Calculated properties

When 2H-CuInO₂ (biaxially strained by +1.2% in the (0001) plane) is calculated with PET-OMAD-S+D3(BJ) (machine-learned potential), the atomic volume is 13.6 A^3/atom. In the lab, unstrained CuInO2 (R-3m) shows a volume of 13.60 Å³/atom (diffraction).

When intermetallic Ru₂Al₃ (P6₃/mmc, No. 194) is calculated with PBEsol, the atomic volume is 15.3 A^3/atom.

When vanadium tungsten silicide (VWSi₄) (Cmmm, No. 65) ([100] axis strained uniaxially by +0.5%) is calculated with PET-OMAD-S (machine-learned potential), the atomic volume is 13.0 A^3/atom.

When barium zirconium niobium oxide (Ba₂ZrNbO₆) (P4/mmm, No. 123) is calculated with PBEsol, the atomic volume is 14.1 A^3/atom.

We ran r2SCAN on As₂Sn₂O₇ (Fd3̄m, No. 227) and found that its atomic volume is 12.2 A^3/atom.

We ran PET-OMAD-S (machine-learned potential) on molybdenum nitride (MoN) (P6₃/mmc, No. 194) (biaxially strained by +0.8% in the (0001) plane) and found that its atomic volume is 9.9 A^3/atom. When unstrained MoN (P63mc) is measured, the volume is 10.01 Å³/atom (diffraction).

When gallium indium nitride (GaIn₅N₆) (P3m1, No. 156) ([0001] axis strained uniaxially by -1.2%) is calculated with PBEsol, the atomic volume is 14.7 A^3/atom.

When pyrite-type RuO₂ is calculated with GFN1-xTB (tight binding), the atomic volume is 9.7 A^3/atom. Experiment gives RuO2 (P42/mnm) a volume of 10.45 Å³/atom (diffraction).

When GeSi₄C (Imm2, No. 44) ([001] axis strained uniaxially by +1%) is calculated with PET-OMat-S (machine-learned potential), the atomic volume is 17.4 A^3/atom.

When LiV₂O₄ spinel (biaxially strained by -1.5% in the (001) plane) is calculated with r2SCAN, the atomic volume is 9.8 A^3/atom. Measurements on unstrained LiV2O4 (Fd-3m) find a volume of 10.00 Å³/atom (295 K, diffraction).

We ran PBEsol on 2H-CuScO₂ and found that its atomic volume is 12.5 A^3/atom. In experiments on CuScO2 (P63/mmc), the volume is 12.78 Å³/atom (200 K, diffraction).

When Sr₂NiTeO₆ (I4/m, No. 87) is calculated with MACE-MPA-0 (machine-learned potential) (remark: not the ground state), the atomic volume is 13.0 A^3/atom. Experimentally, Sr2NiTeO6 (C2/m) has a volume of 12.33 Å³/atom (diffraction).

We ran SevenNet-l3i5 (machine-learned potential) on rutile (TiO₂) (biaxially strained by +0.75% in the (001) plane) and found that its atomic volume is 10.8 A^3/atom. Experiment gives unstrained TiO2 (P42/mnm) a volume of 10.41 Å³/atom (diffraction).

We ran vdW-DF-cx on NaCdSb (P4/nmm) and found that its atomic volume is 27.3 A^3/atom.

When indium gallium aluminum nitride (In₂Ga₂AlN₅) (I4̄m2, No. 119) is calculated with PBEsol, the atomic volume is 12.7 A^3/atom.

We ran SevenNet-l3i5 (machine-learned potential) on intermetallic PtPd₂ (P3̄m1, No. 164) and found that its atomic volume is 15.5 A^3/atom.

We ran PBEsol on hafnium zirconium niobium oxide (HfZrNb₂O₈) (Pmm2, No. 25) (biaxially strained by -1% in the (001) plane) and found that its atomic volume is 10.5 A^3/atom.

We ran PBE+D3(BJ) on AlBP₂ (P6̄m2, No. 187) and found that its atomic volume is 19.3 A^3/atom.

When indium gallium arsenide (In₃GaAs₄) (P4̄3m, No. 215) is calculated with PBE+D3, the atomic volume is 27.7 A^3/atom.

When cubic BaTiO₃ (Pm3̄m, No. 221) (biaxially strained by +3% in the (110) plane) is calculated with PBE, the atomic volume is 13.5 A^3/atom. In the lab, unstrained BaTiO3 (Pm-3m) shows a volume of 12.86 Å³/atom (diffraction).

When intermetallic RuFe (Pm3̄m, No. 221) is calculated with PET-OMat-S (machine-learned potential), the atomic volume is 13.0 A^3/atom.

When rubidium sodium oxide (RbNaO) (P4/nmm, No. 129) is calculated with SevenNet-l3i5+D3(BJ) (machine-learned potential), the atomic volume is 22.8 A^3/atom.

When AgSbTe2 (R-3m) is calculated with PET-OMat-S (machine-learned potential), the atomic volume is 28.6 A^3/atom. Measurements on AgSbTe2 (P4/mmm) find a volume of 27.91 Å³/atom (293 K, diffraction).

When intermetallic CoNi₂Cu (R3m, No. 160) is calculated with MACE-MPA-0 (machine-learned potential), the atomic volume is 11.2 A^3/atom.